DFT results

Formula; Space group; Case; Functional; Remark; Result; measured
Sc2InGaN4; R3m; +2.4% uniaxial strain along [0001]; DD-r2SCANH; -; calculated minimum direct energy gap 2.386 eV; -
CdO; P3221, #154; fixed HgO cell; r2SCAN+D3(BJ); -; "mean nearest-neighbour distance 2.307 Å; average Cd-site bond length (2 nearest neighbors) 2.307 Å"; -
Ga2AlN2As; P3m1, #156; under 6 GPa pressure; DFT-r2SCAN; -; volume strain εV -4.225 %; -
PbCd3SSe3; Pmm2; -; DFT-PBEsol; -; CBM effective mass 0.47 m_e; -
MgScRh; I4mm, #107; -; PET-OMat-S (machine-learned potential); -; "C44 51.23 GPa; Hill-averaged Poisson ratio 0.274; polycrystalline longitudinal sound velocity 4.944 km/s; vt (polycrystal) 2.759 km/s; Debye temperature from elastic constants 344.9 K"; -
MgZr3P; Pm-3m, #221; -; DFT-HSE06; -; volume per atom 23 A^3/atom; -
ScHf2N; Cmmm, #65; -; DFT-r2SCAN; -; volume per atom 18 A^3/atom; -
Sc4AsS4; I4/m; -; DFT-PBEsol; without LO-TO splitting; maximum zone-center phonon frequency (no LO-TO splitting) 312 cm⁻¹; -
B1 ZnO; -; under uniaxial strain of -1% in the [001] direction; r2SCAN50; -; volume per atom 9 A^3/atom; unstrained ZnO (P63mc): volume 11.90 Å³/atom (298 K, diffraction)
Cs2GaF5; P4/mmm, #123; -; DFT-PBEsol; -; formation energy from the elements -2.8 eV atom⁻¹; -
CsRb2ReO4; I-4, #82; +1.6% biaxial strain parallel to (001); DFT-r2SCAN; -; volume per atom 22 A^3/atom; -
ordered PbSe0.5Te0.5; C2/m, #12; -; r2SCAN+SOC; doubtful: it includes the strain energy of another functional's geometry; formation energy from the elements -0.5 eV atom⁻¹; -
SrCa2F6; P-31m; +0.8% biaxial strain in the (0001) plane; DFT-PBEsol; -; min. optical phonon freq. at Γ (imag. as negative) 71.17 cm⁻¹; -
TaNb2Pd3; P4/mmm, #123; -; vdW-DF-cx; -; DOS within ~0.2 eV of EF 0.813 states/eV per atom; -
CuSiSO2; Pmc21, #26; under 4 GPa pressure; rVV10; doubtful: the k-mesh, or the interpolation on it, may be too coarse; total magnetic moment per atom 0.1 μ_B/atom; -
Mg2Zn5STe6; R3m, #160; fixed Cd2Zn5STe6 cell; DFT-HSE06; -; calculated minimum direct energy gap 1.676 eV; -
InGaSe2Te; Cm, #8; -; PET-OMat-S+D3(BJ) (machine-learned potential); -; bulk elastic modulus 27 GPa; -
K2BeGeTe4; I-4, #82; +1% biaxial strain parallel to (001); DFT-PBEsol; -; "strain energy 0.907 meV per atom; average in-plane stress (tensile positive) 0.442 GPa"; -
V2Mn3Al; Cmmm, #65; -; DFT-PBEsol; doubtful; min. optical phonon freq. at Γ (imag. as negative) 177.9 cm⁻¹; -
PdNiTe4; P2/m, #10; +2.25% [001]/[010] shear strain; HSE06+D3(BJ); -; calculated energy band gap 0.0 eV; -
HfSi2Ge3N8; C2/m; -; DFT-PBEsol; -; calculated energy band gap 1.0 eV; -
GeSe2; I-42d, #122; -1.5% biaxial strain parallel to (110); DFT-PBEsol; without LO-TO splitting; maximum zone-center phonon frequency (no LO-TO splitting) 293 cm⁻¹; -
Pb3GeO6; R-3; -; DFT (LDA); -; volume per atom 13 A^3/atom; -
HfNbInAl; P4mm, #99; -; DFT-PBEsol; -; "min. optical phonon freq. at Γ (imag. as negative) 92.80 cm⁻¹; phonon-limited in-plane resistivity ρab at room temperature 17.57 μΩ cm; ρph(300 K) along c 25.09 μΩ cm; electron-phonon mass enhancement parameter λ 0.276; electronic MFP λe (T = 300 K) 9.450 nm"; -